DFT results

| Formula | Symmetry | experiment | Functional | Result |
|---|---|---|---|---|
| SrZnOS | P63mc | - | r²SCAN+rVV10 | atomic volume 18.9 A^3/atom |
| MgPb$_{2}$CaO$_{6}$ | #31 | - | hybrid DFT (HSE06) | computed min. direct gap 1.70 eV |
| trimanganese silicide | #86 | Mn3Si (Fm-3m): volume 11.71 Å³/atom (diffraction) | DFT (r2SCAN) | atomic volume 13.8 A^3/atom |
| LiPd3 | Pm-3m | - | DFT (r2SCAN) | theoretical density 9.52 g cm⁻³; cohesive energy per atom 3.72 eV per atom; density of states at the Fermi level 1.063 per eV per atom |
| Ti$_{3}$Mg$_{5}$O$_{8}$ (0001) surface | #187 | - | DFT (r2SCAN) | electron work function 4.16 eV |
| Na4Li2RhSb4 | P4/mnc | - | r²SCAN+rVV10 | formation energy per atom -0.40 eV per atom |
| MoNaN$_{2}$ (10-13) surface | #194 | - | DFT (r2SCAN) | electron work function 3.71 eV |
| Ti$_{3}$Na$_{2}$Te$_{2}$ | #139 | - | r²SCAN+rVV10 | atomic volume 23.6 A^3/atom |